First-principles data

Task: estimate the PET-OMat-S (machine-learned potential) result for BeMn3Se4 in R3m (remark: not the ground state).
Answer: formation energy -0.43 eV/atom

Q: What does LAK give for AgCuAl2Se4 in I-42m (remark: doubtful: it includes the strain energy of another functional's geometry)?
A: The formation energy is -0.70 eV/atom.

Q: What does hybrid DFT (HSE06) give for SrPt2ZnAl in I-4m2?
A: The formation energy is -0.90 eV/atom.

Q: What does DFT (PBEsol) give for Ag2ZnSn in Cmmm?
A: The formation energy is 0.07 eV/atom.

Task: estimate the DFT (PBEsol) result for CdZn3STe3 in R3m.
Answer: formation energy -0.44 eV/atom

Task: estimate the rev-vdW-DF2 result for SbB3P2As2 in P3m1.
Answer: formation energy -0.11 eV/atom

Task: estimate the optB88-vdW result for Ca6S5 in C2/m (remark: doubtful: it includes the strain energy of another functional's geometry).
Answer: formation energy -2.20 eV/atom

Task: estimate the DFT (r2SCAN) result for Ti2Ga in Cmcm.
Answer: formation energy -0.40 eV/atom
Experiment gives Ti2Ga (P63/mmc) a formation enthalpy of -117 kJ/mol (powder, 298 K, direct synthesis calorimetry).